DFT results

AM05 run on Sc4RuCo (space group I422), under 4 GPa finished: DOS within ~0.2 eV of EF = 1.038 states/eV per atom
DFT (PBEsol) run on ordered Cd0.2Hg0.8Se0.4Te0.6 (space group C2/m) finished: DOS within ~0.2 eV of EF = 0.493 states/eV per atom
HSE06 hybrid DFT run on Zn2InSb2 (space group I4/mmm), +2.4% biaxial strain in the (110) plane finished: DOS within ~0.2 eV of EF = 0.271 states/eV per atom, strain energy per atom = 4.659 meV per atom, average in-plane normal stress (+ tensile, − compressive) = 1.065 GPa
DFT (PBEsol) run on CaCuAs (space group I41md) finished: DOS within ~0.2 eV of EF = 0.302 states/eV per atom
DFT (PBEsol) run on V3In (space group P63/mmc) (remark: doubtful: the average over energy may be far from the value at the Fermi level itself, and can even change the other way) finished: DOS within ~0.2 eV of EF = 1.531 states/eV per atom
r2SCAN+D3(BJ) run on CrIrTe (space group Cmcm), under 4 GPa finished: DOS within ~0.2 eV of EF = 0.370 states/eV per atom
r2SCAN+SOC run on La2Ni4Sb2CN (space group C2/m), -1.5% uniaxial deformation along [010] finished: DOS within ~0.2 eV of EF = 0.677 states/eV per atom
WC run on ZrCo2Sb2 (space group P-3m1), under 6 GPa finished: DOS within ~0.2 eV of EF = 0.749 states/eV per atom
AM05 run on Nb3Se (space group Pm-3n) finished: DOS within ~0.2 eV of EF = 0.556 states/eV per atom
r2SCAN meta-GGA run on Cr6N (space group P-31m) finished: DOS within ~0.2 eV of EF = 1.052 states/eV per atom
DFT (PBEsol) run on Ni2Ag2In5Bi (space group P3m1), under 0.5 GPa finished: DOS within ~0.2 eV of EF = 0.468 states/eV per atom
DFT (PBEsol) run on Ba3Ni2O5 (space group Cmmm) finished: DOS within ~0.2 eV of EF = 0.613 states/eV per atom, spin polarization near the Fermi level = -53.99 %, maximum atom-resolved spin moment = 0.320 Bohr magnetons
DFT (PBEsol) run on YLu2As3 (space group I4/mmm) finished: DOS within ~0.2 eV of EF = 0.114 states/eV per atom
r2SCAN meta-GGA run on SrLa4Mg (space group P4/mmm) finished: DOS within ~0.2 eV of EF = 1.272 states/eV per atom, polycrystalline shear modulus in the Voigt-Reuss-Hill approximation = 12.23 GPa, Young's modulus E in the Hill approximation = 31.09 GPa, elastic stiffness coefficient c11 = 40.51 GPa, elastic stiffness coefficient c12 = 6.80 GPa, elastic stiffness coefficient c13 = 19.56 GPa
r2SCAN meta-GGA run on Ca3Y (space group Cmmm), at 8 GPa (remark: doubtful) finished: DOS within ~0.2 eV of EF = 1.271 states/eV per atom
DFT (PBEsol) run on PtNi2Al4 (space group R-3m) finished: DOS within ~0.2 eV of EF = 0.414 states/eV per atom
HSE06 hybrid DFT run on ordered Cs0.5Rb1.5CuSn (space group Pm) finished: DOS within ~0.2 eV of EF = 0.490 states/eV per atom
DFT (PBEsol) run on Nb7Ru (space group Im-3m) finished: DOS within ~0.2 eV of EF = 1.024 states/eV per atom
HSE06 hybrid DFT run on TiS (space group P-6m2), +2.4% isotropic strain within the (11-20) plane finished: DOS within ~0.2 eV of EF = 0.088 states/eV per atom
r2SCAN meta-GGA run on MnPd8 (space group I4/mmm) (remark: doubtful: two programs disagree under PBEsol) finished: DOS within ~0.2 eV of EF = 0.857 states/eV per atom, maximum atom-resolved spin moment = 4.264 Bohr magnetons
optPBE-vdW run on V5Pd (space group C2/m), -2.25% isotropic strain within the (001) plane finished: DOS within ~0.2 eV of EF = 0.919 states/eV per atom
DFT-LDA run on Ti6CoPd (space group I4/mmm) finished: DOS within ~0.2 eV of EF = 1.220 states/eV per atom
r2SCAN meta-GGA run on Mo4GaGeC2 (space group P-6m2) finished: DOS within ~0.2 eV of EF = 0.501 states/eV per atom
LDA (VWN) run on Au3CuIn2 (space group P3m1) finished: DOS within ~0.2 eV of EF = 0.332 states/eV per atom
BEEF-vdW run on Sr2CuO3 (space group Immm), +3% isotropic strain within the (100) plane finished: DOS within ~0.2 eV of EF = 0.138 states/eV per atom, strain energy per atom = 18.24 meV per atom, average in-plane normal stress (+ tensile, − compressive) = 6.228 GPa
r2SCAN meta-GGA run on D03 Fe3Ga (space group Fm-3m) finished: DOS within ~0.2 eV of EF = 0.945 states/eV per atom, Fermi velocity averaged over the Fermi surface = 2.921 10⁵ m/s, spin polarization near the Fermi level = -65.44 %, maximum atom-resolved spin moment = 2.698 Bohr magnetons [observed: ordered moment = 1.7 μB (for Fe)]
MS1 run on 2H-NbS2 (space group P63/mmc) finished: DOS within ~0.2 eV of EF = 0.881 states/eV per atom
SCAN run on Ag2AuSn (space group P4/mmm), in the unit cell of Cu2AuSn finished: DOS within ~0.2 eV of EF = 0.250 states/eV per atom, Fermi velocity averaged over the Fermi surface = 12.28 10⁵ m/s
GAM run on CrFeH (space group Pmma), +1.5% biaxial strain in (100), no Poisson relaxation finished: DOS within ~0.2 eV of EF = 0.866 states/eV per atom, strain energy per atom = 5.666 meV per atom, average in-plane normal stress (+ tensile, − compressive) = 8.798 GPa
optB86b-vdW run on Ce2AsCl2I (space group P4mm), +3% uniaxial deformation along [001] finished: DOS within ~0.2 eV of EF = 2.407 states/eV per atom, spin polarization near the Fermi level = 96.17 %, maximum atom-resolved spin moment = 1.023 Bohr magnetons
vdW-DF3-opt1 run on CaAg2GeS4 (space group I-42m) finished: DOS within ~0.2 eV of EF = 0.015 states/eV per atom
DFT-LDA run on Al3S4 (space group C2/m) finished: DOS within ~0.2 eV of EF = 0.178 states/eV per atom